Computed values

Within PET-MAD-S 1.6 (machine-learned potential), MgHg2Se2Te (space group Immm) is found to have a G_H of 19.90 GPa and a VRH-averaged elastic modulus E of 53.31 GPa.

Measurements on WS2 (P63/mmc) find a smallest direct gap of 1.97 eV (spectroscopic ellipsometry). Within HSE06@PBE, tungstenite (WS2) (space group P6_3/mmc) is found to have a calculated min. direct gap of 2.264 eV.

GeSSe (space group Pc) was studied in PET-OMAD-S (machine-learned potential), where its ΔH_f equals -0.27 eV atom⁻¹.

Within GGA-PBEsol, PdRb2C2 (space group P-3m1) (fixed K2PdC2 cell) is found to have a total (electronic + ionic) dielectric constant of 9.9.

SnTi2PbO6 (space group P4/mmm) was studied in revPBE, where its calculated energy gap equals 1.23 eV.

In the lab, Ga2MnSe4 (I-4) shows a volume of 24.76 Å³/atom (diffraction). Within GGA-PBE, Ga2MnSe4 (space group I-42m) (remark: not the ground state) is found to have a mean atomic volume of 25.6 Å³/atom.

Within GGA-PBEsol, BaBC7 (space group Amm2) is found to have a calculated energy gap of 0.00 eV.

In the lab, SnO2 (P42/mnm) shows a volume of 11.97 Å³/atom (diffraction). SnO2 (space group P3_221) was studied in PBE+D3(BJ), where its mean atomic volume equals 15.9 Å³/atom.

Ni2PtFe9 (space group P4/mmm) was studied in EAM (force field) (remark: doubtful: it relaxed to a cell whose proportions differ from the given one's by over 8%), where its min. optical phonon freq. at Γ (imag. as negative) equals 97.40 cm^-1.

In the lab, ZnSnAs2 (I-42d) shows a formation enthalpy of -58.6 kJ/mol. Within DFT-LDA, chalcopyrite ZnSnAs2 (space group I-42d) is found to have a ΔH_f of -0.09 eV atom⁻¹.

Within LAK, an ultrathin sheet of Mo3WSSe7 (in-plane strain: -1%, biaxial) (remark: doubtful) is found to have a valence band maximum below the vacuum level of 5.58 eV.

ordered Ge0.125Si0.875 (space group Amm2) (ε_biax = -0.5% in the (100) plane) was studied in GFN1-xTB (tight binding), where its mean atomic volume equals 22.1 Å³/atom.